formula & symmetry & system & method & result & experiment \\
\hline
HfRhGe & P$\bar{6}$2m & ε$_{biax}$ = -1.5% in the (10$\bar{1}$0) plane & r2SCAN & lattice parameter c 3.855 Å; D$_{calc}$ 12.24 g/cm3; average nearest-neighbour interatomic distance 2.584 Å; smallest first-neighbour distance of hafnium 2.740 Å; longest Hf–X distance (X = first-shell neighbor) 3.446 Å; lattice strain perpendicular to the (10$\bar{1}$0) planes 1.554 % & unstrained HfRhGe (P-62m): a = 6.591, c = 3.882 Å (X-ray powder diffraction) \\
ordered In₀.₅Ga₀.₅AlSe₃ & Cm & - & PBEsol & E$_f$ -0.59 eV atom⁻¹ & - \\